* BaTi2HfO6 (Pmn2_1, orthorhombic), substitutional Rb on the Ba site (Rb_Ba), 1 in 4: r²SCAN50 (remark: doubtful) theoretical largest gap near EF 2.798 eV
* ZnTiSiO5 (Cc, monoclinic): r²SCAN theoretical largest gap near EF 3.464 eV, theoretical E_gap (HOMO-LUMO) 3.464 eV
* ordered Ga0.875Al0.125P0.75As0.25 (Cmm2, orthorhombic), substitutional Te on the As site (Te_As), 1 in 4: LDA theoretical largest gap near EF 1.093 eV, theoretical E_gap (HOMO-LUMO) 0.000 eV
* Ga5AlN5P (Cm, monoclinic): HSE06 theoretical largest gap near EF 0.801 eV, theoretical E_gap (HOMO-LUMO) 0.801 eV
* stibnite Sb2S3 (Pnma), Au substituting for Sb (5-fold site), 1 in 16: DD-r²SCANH theoretical largest gap near EF 0.901 eV, theoretical E_gap (HOMO-LUMO) 0.901 eV; vs measured: undoped Sb2S3 (Pnma): band gap = 1.62 eV
* beta-cristobalite SiO2 (I-42d, tetragonal): TM theoretical largest gap near EF 5.731 eV, theoretical E_gap (HOMO-LUMO) 5.731 eV; vs measured: SiO2 (phase not stated): band gap = 9.0 eV (indirect)
* tetradymite-type Sb2SeTe2, substitutional Al on the Sb site (Al_Sb), 7.14% Al: HSE06 theoretical largest gap near EF 0.767 eV, theoretical E_gap (HOMO-LUMO) 0.767 eV; vs measured: undoped Sb2SeTe2 (R-3m): band gap = 0.34 eV (296 K, optical transmission)
* zinc-blende InP (F-43m), Au substituting for In, 1 in 16: r²SCAN theoretical largest gap near EF 0.706 eV, theoretical E_gap (HOMO-LUMO) 0.000 eV; vs measured: undoped InP (zincblende, F-43m): band gap = 1.42 eV (0 K)
* Na2CdTiO4 (I-4, tetragonal), substitutional P on the O site (P_O), 1 in 16: r²SCAN+D3(BJ)-ATM theoretical largest gap near EF 1.091 eV, theoretical E_gap (HOMO-LUMO) 0.944 eV
* Hf3SnSSe7 (P3m1, trigonal): rVV10 theoretical largest gap near EF 0.402 eV, theoretical E_gap (HOMO-LUMO) 0.402 eV
* ordered Cd0.2Hg0.2Zn0.6Te (R3m, rhombohedral), substitutional As on the Te site (As_Te) (site 1 of 5), 1 in 20: PBEsol theoretical largest gap near EF 0.466 eV, theoretical E_gap (HOMO-LUMO) 0.000 eV
* ordered Cd0.25Hg0.75S0.5Te0.5 (Amm2, orthorhombic), neutral S on the Hg site (S_Hg) (site 2 of 2), 32-atom cell: PBEsol0 theoretical largest gap near EF 1.215 eV, theoretical E_gap (HOMO-LUMO) 1.215 eV